- trigonal TiMg₄SiO₈ (P3m1): PET-OMat-S (machine-learned potential) (remark: without LO-TO splitting) highest phonon wavenumber at q = 0 (without LO–TO splitting) 894 1/cm
- tetragonal NiCoSi₂ (P4/mmm): GFN1-xTB (tight binding) (remark: without LO-TO splitting) highest phonon wavenumber at q = 0 (without LO–TO splitting) 315 1/cm
- trigonal Ga₃InTe₂Se₂ (P3m1), -0.8% biaxial strain in the (0001) plane: SevenNet-0+D3(BJ) (machine-learned potential) (remark: without LO-TO splitting) highest phonon wavenumber at q = 0 (without LO–TO splitting) 265 1/cm
- hexagonal La2O3 (P-3m1), +2.25% shear strain between [1-100] and [11-20]: PET-OMAD-S (machine-learned potential) (remark: without LO-TO splitting) highest phonon wavenumber at q = 0 (without LO–TO splitting) 361 1/cm; vs measured: unstrained La2O3 (P-3m1): highest zone-centre phonon = 408 cm⁻¹ (single crystal, Raman spectroscopy)
- hexagonal FeSe (P6₃/mmc), at 3 GPa: PBEsol (remark: without LO-TO splitting) highest phonon wavenumber at q = 0 (without LO–TO splitting) 225 1/cm
- antifluorite Li₂O, +3.6% biaxial strain in the (001) plane, other dimensions held: PBE (remark: without LO-TO splitting) highest phonon wavenumber at q = 0 (without LO–TO splitting) 525 1/cm; vs measured: unstrained Li2O (antifluorite, Fm-3m): highest zone-centre phonon = 520 cm⁻¹ (powder, Raman spectroscopy)
- ideal β-cristobalite SiO₂, -0.5% biaxial strain in the (111) plane: PET-OMAD-S+D3(BJ) (machine-learned potential) (remark: without LO-TO splitting) highest phonon wavenumber at q = 0 (without LO–TO splitting) 1200 1/cm; vs measured: unstrained SiO2 (P42/mnm): highest zone-centre phonon = 966.2 cm⁻¹ (Raman)
- rhombohedral Zr₂NSe (R3̄m): SevenNet-0 (machine-learned potential) (remark: without LO-TO splitting) highest phonon wavenumber at q = 0 (without LO–TO splitting) 363 1/cm
- monoclinic LiAsSe₂ (Cm): MACE-MPA-0+D3(BJ) (machine-learned potential) (remark: without LO-TO splitting) highest phonon wavenumber at q = 0 (without LO–TO splitting) 269 1/cm
- rhombohedral Al₂Ga₃P₃As₂ (R3m): GFN1-xTB (tight binding) (remark: without LO-TO splitting) highest phonon wavenumber at q = 0 (without LO–TO splitting) 418 1/cm
- trigonal AgLaOTe (P3m1): MACE-MPA-0 (machine-learned potential) (remark: without LO-TO splitting) highest phonon wavenumber at q = 0 (without LO–TO splitting) 324 1/cm
- orthorhombic TiHfGe₂Si₂ (F222): PBE (remark: without LO-TO splitting) highest phonon wavenumber at q = 0 (without LO–TO splitting) 360 1/cm
- GeSi7 (P-4m2): PET-MAD-S 1.6 (machine-learned potential) (remark: without LO-TO splitting) highest phonon wavenumber at q = 0 (without LO–TO splitting) 502 1/cm
- wurtzite CdO (P63mc), +3% biaxial strain in the (11-20) plane: PBE (remark: without LO-TO splitting) highest phonon wavenumber at q = 0 (without LO–TO splitting) 427 1/cm; vs measured: unstrained CdO (rocksalt, Fm-3m): highest zone-centre phonon = 262 cm⁻¹ (infrared measurements)
- rhombohedral AlGaSb₂ (R3m): PET-OMAD-S+D3(BJ) (machine-learned potential) (remark: without LO-TO splitting) highest phonon wavenumber at q = 0 (without LO–TO splitting) 328 1/cm
- Mg2GeSiN4 (Pc), at 2.5 GPa: PBEsol (remark: without LO-TO splitting) highest phonon wavenumber at q = 0 (without LO–TO splitting) 887 1/cm